DFT results

LDA predicts that hexagonal Ti₂CIn [P6₃/mmc] has a volume of 14.3 Å³/atom. LDA predicts that hexagonal ordered Mg₀.₅Zn₀.₅O [P6̄m2] (+2% biaxial strain in the (0001) plane, other dimensions held) has an energy relative to the unstrained cell of 8.997 meV/atom and a mean in-plane stress, positive in tension of 6.408 GPa. LDA predicts that rocksalt AgCl [Fm3̄m] (at 4 GPa) has a volume of 18.3 Å³/atom. As measured, AgCl (Fm-3m) at ambient pressure has a volume of 21.33 Å³/atom (diffraction). PET-OMat-S (machine-learned potential) gives tetragonal TiSi₂C₃ [I4̄m2] a volume of 11.4 Å³/atom. PBEsol+D3 gives zincblende ZnS [F4̄3m] (-1% biaxial strain in the (001) plane) an energy relative to the unstrained cell of 1.241 meV/atom and a mean in-plane stress, positive in tension of -0.963 GPa. MACE-MPA-0 (machine-learned potential) gives tetragonal Ti₂Cd [I4/mmm] (remark: without LO-TO splitting) a highest zone-center phonon of 265 cm-1. GFN1-xTB (tight binding) predicts that rocksalt TiC (+1.6% biaxial strain in the (001) plane) has a volume of 10.0 Å³/atom. Experiment gives unstrained TiC (Fm-3m) a volume of 10.13 Å³/atom (diffraction). PBE predicts that rhombohedral AgCuSn [R3m] has a density of states within about 0.2 eV of the Fermi level of 0.334 states/eV per atom and a mean Fermi velocity of 9.417 10⁵ m/s. WC gives vacancy-ordered double perovskite Cs₂SnCl₆ [Fm3̄m] (+0.5% biaxial strain in the (001) plane) a calculated smallest direct gap of 2.651 eV. Experimentally, unstrained Cs2SnCl6 (vacancy-ordered double perovskite, Fm-3m) has a band gap of 3.9 eV. PBEsol gives RbNa3Br4 [Pm-3m] a density of 3.208 g/cm³, a mean distance to the nearest neighbour of 3.130 Å, a lattice constant a of 6.260 Å, a mean distance from Na to its 6 nearest neighbours of 3.130 Å and a mean distance from Rb to its 6 nearest neighbours of 3.130 Å. PBEsol predicts that NaNCO [R3m] (at 2.5 GPa) has an electron effective mass of 0.63 m_e. PBE predicts that tetragonal BAl₂As₃ [I4̄m2] has a volume of 20.2 Å³/atom. PBEsol gives β-cristobalite SiO₂ [I4̄2d] a density of 2.198 g/cm³, a mean distance to the nearest neighbour of 1.617 Å, a lattice constant a of 4.977 Å, a lattice constant c of 7.328 Å and a shortest distance from Si to another atom of 1.617 Å. Experimentally, it has a = 5.07, c = 7.17 Å (β-cristobalite). Experimentally, SiO2 (phase not stated) has a density of 2.65 g/cm³ (crystalline). LDA (VWN) gives L12 ScGa₃ (remark: doubtful) a mean Fermi velocity of 6.248 10⁵ m/s. PBEsol predicts that D022 TaAl₃ [I4/mmm] has a volume of 15.6 Å³/atom. In the lab, TaAl3 (I4/mmm) shows a volume of 15.75 Å³/atom (293 K, diffraction). HSEsol predicts that trigonal Sc₂InN₃ [P3̄m1] has a calculated band gap of 2.08 eV. PET-MAD-S 1.6+D3(BJ) (machine-learned potential) predicts that half-Heusler HfPtGe has a volume of 18.9 Å³/atom. LDA predicts that orthorhombic ordered Sn₀.₂₅Si₀.₇₅ [Fmm2] has a volume of 24.4 Å³/atom. PBEsol predicts that trigonal Nb₄Ru₂CN [P3̄m1] has a density of 9.247 g/cm³, a mean distance to the nearest neighbour of 2.300 Å, a lattice constant a of 3.043 Å, a lattice constant c of 13.43 Å and a mean distance from the Ru site to its 12 nearest neighbours of 2.896 Å. PBEsol+D3 predicts that rutile MgF₂ [P4₂/mnm] (-2% uniaxial strain along [001]) has a volume of 11.0 Å³/atom. In experiments on unstrained MgF2 (P42/mnm), the volume is 10.87 Å³/atom (diffraction). r2SCAN gives tetragonal ordered Ga₀.₅Al₀.₅N [P4/mmm] (-3% uniaxial strain along [001]) a calculated band gap of 1.83 eV. RPBE predicts that tetragonal SrNi₂Ge₂ [I4/mmm] has a density of states within about 0.2 eV of the Fermi level of 0.628 states/eV per atom. PBEsol predicts that rhombohedral Zn₃Ga₂ [R3̄m] has a formation energy of 0.11 eV/atom. MACE-MPA-0 (machine-learned potential) gives TiF2 [Fm-3m] (remark: without LO-TO splitting) a highest zone-center phonon of 324 cm-1.